First-principles data

With SevenNet-l3i5 (machine-learned potential), we obtain for ScWSiGe (space group Pmc2₁, #26) (remark: doubtful: it relaxed to a cell whose proportions differ from the given one's by over 8%) a bulk modulus of 160 GPa.

Calculations on Pb₃SiS₈ (space group R-3m, #166) with PET-OMAD-S (machine-learned potential) yield a bulk modulus of 33 GPa.

Calculations on LiMg₂Hg (space group Fm-3m, #225) with r2SCAN+D3(BJ) yield a bulk modulus of 51 GPa.

Calculations on CuAu-ordered CuInTe₂ (under 2 GPa) with DFT-LDA yield a bulk modulus of 64 GPa. Experiment gives CuInTe2 (chalcopyrite, I-42d) at ambient pressure a bulk modulus of 45.4 GPa.

Calculations on ordered CdS₀.₅Te₀.₅ (space group P3m1, #156) with PET-OMAD-S (machine-learned potential) yield a bulk modulus of 47 GPa.

Calculations on dhcp Al (space group P63/mmc) (started as P63/mmc) with EAM (force field) yield a bulk modulus of 72 GPa. In experiments on Al (Fm-3m), the bulk modulus is 76 GPa (polycrystal, average value).

Calculations on half-Heusler TaFeSb with GGA-PBEsol yield a bulk modulus of 192 GPa.

With PW91, we obtain for chalcopyrite MgSiN₂ a bulk modulus of 168 GPa. As measured, MgSiN2 (Pna21) has a bulk modulus of 184 GPa (powder).

With MACE-MPA-0 (machine-learned potential), we obtain for LaBiRu₂O₆ (space group R3, #146) a bulk modulus of 135 GPa.

With PET-OMat-S (machine-learned potential), we obtain for Fe₂CoPt (space group P2/m, #10) a bulk modulus of 158 GPa.

With EAM (force field), we obtain for Fe2PtNi (space group R3m) a bulk modulus of 151 GPa.

With GGA-PBE, we obtain for CaF2-type PtAl₂ a bulk modulus of 130 GPa.

With SevenNet-0 (machine-learned potential), we obtain for ordered NiGe₀.₂₅Si₀.₇₅ (space group Pm, #6) a bulk modulus of 157 GPa.

Calculations on GeSiS4 (space group P-4m2) with DFT-LDA yield a bulk modulus of 39 GPa.

Calculations on zinc-blende Sn₀.₅Ge₀.₅ with rev-vdW-DF2 yield a bulk modulus of 43 GPa.

With PET-MAD-S 1.6 (machine-learned potential), we obtain for Zr₄GeAs₇ (space group Pm, #6) a bulk modulus of 103 GPa.

Calculations on ordered MgS₀.₅Se₀.₅ (space group P-4m2, #115) with RPBE yield a bulk modulus of 47 GPa.

With PET-OMAD-S (machine-learned potential), we obtain for Cs₂TaBiS₆ (space group Fm-3m, #225) a bulk modulus of 49 GPa.

Calculations on GaAl2P3 (space group I-4m2) with PET-MAD-S 1.6 (machine-learned potential) yield a bulk modulus of 80 GPa.

Calculations on ordered Zn₁.₅Mg₁.₅N₂ (space group P2/m, #10) with GGA-PBE yield a bulk modulus of 101 GPa.

With GGA-PBEsol, we obtain for Cu₃Ni (space group Pm-3m, #221) (remark: doubtful) a bulk modulus of 181 GPa.

Calculations on ordered In₀.₅Al₀.₅P₀.₅Sb₀.₅ (space group Pmm2, #25) (at the lattice parameters of InGaPSb) with GGA-PBEsol yield a bulk modulus of 61 GPa.

With GGA-PBEsol, we obtain for ordered In₀.₅Al₀.₅P₀.₇₅As₀.₂₅ (space group Pm, #6) (at the lattice parameters of In₂Al₂P₃Sb) a bulk modulus of 55 GPa.

Calculations on In3AlN4 (space group Pmm2) with GGA-PBEsol yield a bulk modulus of 148 GPa.